Crystal & Space group & Case & Method & Remark & Result & expt. \\
\hline
CoAgAl2 & P4/mmm & (110) surface, 6.0 Å film & DFT-PBEsol & - & magnetic moment per atom 0.09 μB per atom & - \\
AlHf2Ru3 & P-3m1, #164 & - & PET-OMAD-S (machine-learned potential) & - & G_Hill 98.27 GPa; isotropic Young's modulus in the Voigt–Reuss–Hill (VRH) scheme 253.1 GPa; highest zone-center phonon frequency of the computed cell 282.0 cm⁻¹; mixing energy relative to HfRu and AlRu in the Pm-3m structure -41.44 meV/atom; Voigt-Reuss-Hill Poisson ratio ν_VRH 0.288; polycrystalline longitudinal sound velocity 5.162 km s⁻¹ & - \\
TiSi3O8 & Immm & N substituting for O (site 2 of 3), 1 in 24 & DFT-PBEsol & - & energy of substitution 4.83 eV & - \\
Al2As3In2Sb & R3m, #160 & Si_{Sb} defect, 1 in every 4 substituted & DFT-PBEsol & doubtful: the moment doesn't fit the electron count, so bands are partly filled on this k-mesh & net magnetic moment of the simulation cell (spin only) 0.558 Bohr magnetons; largest single-site spin moment (m_max) 0.051 Bohr magnetons & - \\
Cd5STe4 & R3m & (11-20) surface, 4.6 Å film & PBE+D3 & - & electron affinity χ 3.46 eV & - \\
AlAs3In4P2 & I-4m2, #119 & - & DFT-PBEsol & - & E_form -0.24 eV/atom & - \\
Fe2Si2Y (100) surface & I4/mmm, #139 & 7.8 Å thin film & DFT-PBE & doubtful & vacuum work function 4.41 eV & - \\
GaIn2NSb2 (100) surface & I-4m2, #119 & 8.2 Å thin film & DFT-PBEsol & - & specific surface energy 0.38 J/m² & - \\
alpha-ThSi2-type LaSi2 & - & neutral Si_{i} defect, La-rich limit, 30-atom supercell & DFT (r2SCAN) & - & energy of formation 4.28 eV & - \\
Ga2AlP3 & Imm2 & (100) surface, 11.7 Å film & HSE06@PBE & - & computed lowest direct bandgap 2.250 eV & - \\
Cr2GeSe6Si & R3, #146 & - & DFT (LDA) & - & magnetic moment per atom 0.60 μB per atom & - \\
Cd2Mg5Te10Zn3 & Pm, #6 & - & DFT-PBEsol & - & computed band gap 1.30 eV & - \\
tetragonal scheelite BiVO4 & I41/a & (001) surface, 5.9 Å film & PET-MAD-S 1.6 (machine-learned potential) & - & specific surface energy 0.39 J/m² & - \\
GaIn4P5 (11-20) surface & R3m, #160 & 6.1 Å thin film & HSE06+D3(BJ)-ATM & - & computed lowest direct bandgap 1.489 eV & bulk Ga0.2In0.8P (alloy, F-43m): band gap 1.54 eV (single crystal, 300 K, direct, absorption) \\
CsZr2As2 & I4/mmm & (100) surface, 9.1 Å film & DFT-PBEsol & - & mean nearest-neighbor separation 2.859 angstrom; z_max − z_min of the slab's atomic positions 6.932 angstrom; minimum nearest-neighbour distance 2.556 angstrom & - \\
GeO4Si (110) surface & C222_1, #20 & 5.0 Å thin film & PW91 & - & VBM depth below vacuum 8.25 eV & - \\
CrSiTe3 & R-3 & sheet, 2 layers & hybrid DFT (HSE06) & doubtful: the step to a band edge, which was taken from another method's bands, may not hold here & electron affinity χ 4.29 eV & - \\
As2B3Sb (11-20) surface & P3m1, #156 & 7.0 Å thin film & PW91 & - & VBM depth below vacuum 5.08 eV & - \\
AgGeSc (10-10) surface & P-62m, #189 & 15.7 Å thin film & DFT (r2SCAN) & - & specific surface energy 1.51 J/m² & - \\
GaZr2 & I4/mcm, #140 & - & DFT-PBEsol & - & density of states within about 0.2 eV of the Fermi energy 0.941 states/eV per atom & - \\
Ga2PSb & P3m1 & - & MACE-MPA-0 (machine-learned potential) & - & mean atomic volume 25.5 Å3/atom & - \\
S4Se2Sn2Zr & Cm, #8 & - & PET-OMat-S+D3(BJ) (machine-learned potential) & - & mean atomic volume 23.2 Å3/atom & - \\
γ-AlH3 (001) surface & - & 8.6 Å thin film & DFT-PBEsol & - & computed lowest direct bandgap 2.235 eV & bulk AlH3 (R-3c): optical gap 3.72 eV (powder, UV-vis diffuse reflectance absorption edge) \\
AlO4ScZn (11-20) surface & R3m, #160 & 6.4 Å thin film & DFT-PBEsol & - & electron affinity χ 3.01 eV & - \\
AsIn3Sb2 (010) surface & Imm2, #44 & 13.5 Å thin film & DFT (r2SCAN) & - & mean nearest-neighbor separation 2.711 angstrom; z_max − z_min of the slab's atomic positions 11.90 angstrom; minimum nearest-neighbour distance 2.624 angstrom & - \\
EuGe2-type CaSi2 (11-20) surface & - & 7.7 Å thin film & DFT-PBEsol & - & density of states within about 0.2 eV of the Fermi energy 0.368 states/eV per atom & - \\
As2Mo (100) surface & I4/mmm, #139 & 5.0 Å thin film & RPBE & doubtful: it includes the strain energy of another functional's geometry & specific surface energy 0.72 J/m² & - \\
BiPd (10-10) surface & P6_3/mmc, #194 & 7.4 Å thin film & DFT-PBEsol & - & specific surface energy 0.84 J/m² & - \\
MoN2Ta (10-10) surface & P-3m1, #164 & 10.0 Å thin film & DFT-PBE & - & mean nearest-neighbor separation 2.146 angstrom; z_max − z_min of the slab's atomic positions 8.799 angstrom; minimum nearest-neighbour distance 2.097 angstrom & - \\
Cu2GeSe3 & Cc, #9 & neutral Cu_{Ge} defect, 36-atom supercell & RPBE & - & computed E_LUMO − E_HOMO 0.000 eV & - \\
AlAs4Ga3 & P1, #1 & neutral V_{As} defect (site 4 of 4), biaxially strained by +1% in the (001) plane ({311} in cubic notation), cell of 32 atoms, elemental reference states & PW91 & doubtful: it includes the strain energy of another functional's geometry & energy of formation 3.07 eV & - \\
ZrTi3O8 & Cmmm & (100) surface, 9.9 Å film & r2SCAN+rVV10 & - & computed band gap 1.92 eV & - \\